barium europium sulfide (Ba2EuS7) [C2, No. 5]
functional: time-dependent LDA
position of the main maximum of −Im(1/ε) in TD-DFT: 22.7 eV

stibiotantalite (TaSbO4)
functional: r2SCAN+rVV10
mass density: 7.63 g cm⁻³
E_compound − E_competing phases: -40 meV/atom
cohesive energy Ec: 6.23 eV per atom
observed: density 7.46 g/cm³ (stibiotantalite)

AlSb [F-43m], no spin
functional: r2SCAN meta-GGA
calculated minimum vertical gap between the valence and conduction bands: 2.03 eV
observed: AlSb (F-43m): smallest direct gap 2.22 eV (300 K)

RbMoOCl5 [Imm2, No. 44]
functional: r2SCAN+rVV10
net magnetization: 0.00 Bohr magnetons per atom

LuCoC [P42/mmc]
functional: r2SCAN meta-GGA
hyperbolic bandwidth: 0.00 eV
C*ab: 5
CIE 1976 lightness (L*): 75
color coordinate a*: 1
CIELAB b*: 5
minimum principal-axis plasma energy ħω_p,min: 2.14 eV

lanthanum rhodium cadmium oxide (La2Rh3Cd4O2) [I4/mmm, No. 139]
functional: r2SCAN meta-GGA
volume: 19.6 A^3/atom

Na2CaMgF6 [P21/c]
functional: r2SCAN meta-GGA
ε∞: 1.95
frequency of the lowest-lying optical mode: 36 cm-1
maximum zone-center phonon frequency with LO-TO splitting: 560 cm-1

Ca2CuZn intermetallic [Pmma, No. 51]
functional: r2SCAN+rVV10
maximum plasma frequency over all directions: 5.05 eV
difference between the maximum and minimum plasma frequencies: 1.65 eV

Ac2O2(C4O4) [C2/m, No. 12]
functional: r2SCAN+rVV10
frequency of the lowest-lying optical mode: 82 cm-1
maximum zone-center phonon frequency with LO-TO splitting: 1828 cm-1
summed width of the hyperbolic frequency windows: 473 cm-1
lowest IR-active phonon frequency: 93 cm-1

Nb2GeB2 [P63/mmc, No. 194]
functional: r2SCAN meta-GGA
net magnetization: 0.00 Bohr magnetons per atom

Li7Lu2Ir3 intermetallic [P4/mmm, No. 123]
functional: r2SCAN, from the optical spectrum
conduction-electron plasma energy: 4.89 eV

TbAlGeTe [P3m1, No. 156]
functional: r2SCAN meta-GGA
remark: 4f moments left out
net magnetization: 0.00 Bohr magnetons per atom

AuInO2 [R-3m]
functional: HSE06 hybrid DFT
calculated band gap: 0.99 eV

CaCl2 [Pa-3]
functional: HSE06 hybrid DFT
calculated band gap: 6.89 eV
observed: CaCl2 (Pnnm): band gap 10.5 eV (single crystal, XPS and quantum yield)

Sc2NH2 [P-3m1]
functional: r2SCAN meta-GGA
volume: 9.8 A^3/atom

Hf2BN [R-3m, No. 166]
functional: PBEsol, Reuss's bound at 300 K
Reuss-averaged bulk modulus at 300 K (PBEsol): 225 GPa

ordered Mg0.5Cd0.5O2H2 [P-3m1, No. 164]
functional: r2SCAN+rVV10
volume: 8.8 A^3/atom

Lu3As2Te [P63/mmc]
functional: r2SCAN meta-GGA
electrical resistivity due to phonon scattering at 300 K in the direction of highest conductivity, calculated with r²SCAN: 14.30 μΩ-cm
r2SCAN electrical resistivity anisotropy ratio (max/min): 23.64
electrical resistivity due to phonon scattering at 77 K, calculated with Ziman's formula and the r2SCAN functional: 3.75 μΩ-cm
temperature coefficient of the phonon-limited resistivity at 300 K in r2SCAN: 0.353 % per K
Drude relaxation time at 300 K (r2SCAN): 22.4 fs
ħω_p (r²SCAN): 3.23 eV

sulvanite-type Cu3TaTe4
functional: HSE06 hybrid DFT
calculated band gap: 1.79 eV

HfTaMo intermetallic [I4mm, No. 107]
functional: r2SCAN meta-GGA
formation energy from the elements: -0.05 eV per atom

Hf2MoTc3 intermetallic [R-3m, No. 166]
functional: r2SCAN meta-GGA
volume: 17.0 A^3/atom

LaPt3Cd4 intermetallic [P4/mmm, No. 123]
functional: DFT (PBEsol)
net magnetization: 0.00 Bohr magnetons per atom

ZrSiI [P4/nmm, No. 129]
functional: r2SCAN+rVV10
net magnetization: 0.00 Bohr magnetons per atom

Ta6Cu4Ga3 intermetallic [Pnma, No. 62]
functional: r2SCAN meta-GGA
mass density: 13.30 g cm⁻³
E_compound − E_competing phases: 1 meV/atom
cohesive energy Ec: 5.74 eV per atom
Fermi-level density of states: 0.49 per eV per atom

cinnabar (HgS) [P3221, No. 154]
functional: r2SCAN+rVV10
volume: 23.8 A^3/atom
observed: volume 23.55 Å³/atom (diffraction)

potassium palladium sulfide (K2Pd3S4) [Fddd, No. 70], temperature: 300
functional: Boltzmann equation in PET-MAD, on a structure that the potential relaxed and DFT didn't
average lattice thermal conductivity at 300 K from the Boltzmann transport equation with a machine-learned potential: 1.05 W/(m K)
maximum directional lattice thermal conductivity κ_lat at T = 300 K (BTE with MLIP force constants): 1.46 W/(m K)
lattice thermal conductivity along the least conductive direction at 300 K (BTE, machine-learned potential): 0.31 W/(m K)
lattice thermal conductivity anisotropy ratio κ_max/κ_min at 300 K (BTE, machine-learned potential): 4.74
MLIP-BTE average κ_lat at 300 K with no isotope scattering: 1.06 W/(m K)
MLIP-BTE average phonon linewidth normalized by frequency at 300 K: 3.3 %

yttrium cobalt silicide (YCo2Si2) [I4/mmm, No. 139]
functional: r2SCAN meta-GGA
line resistivity at 8 nm linewidth and 300 K (square cross-section, r2SCAN): 17.4 μΩ-cm

PbLaO2Br [Cmcm, No. 63], start: r²SCAN
functional: G₀W₀@r2SCAN
lowest direct r2SCAN+G0W0 bandgap: 5.21 eV
offset of the smallest direct gap above the band gap in G0W0 starting from r2SCAN: 0.76 eV

dysprosium niobium nitride (DyNbN2) [P63/mmc, No. 194]
functional: PBEsol, fully quasi-harmonic
full-QHA αV/3 at 300 K (PBEsol): 5.4 10⁻⁶/K

BeB2Se4 [I-42m, No. 121]
functional: r2SCAN meta-GGA
mass density: 4.87 g cm⁻³
E_compound − E_competing phases: 112 meV/atom
cohesive energy Ec: 4.06 eV per atom

IrP2 [P21/c]
functional: r2SCAN meta-GGA
calculated band gap: 0.74 eV
observed: optical gap 1.1 eV (298 K)

rubidium beryllium arsenide (RbBeAs) [P63/mmc, No. 194]
functional: r2SCAN+rVV10
average electron effective mass: 0.39 m_e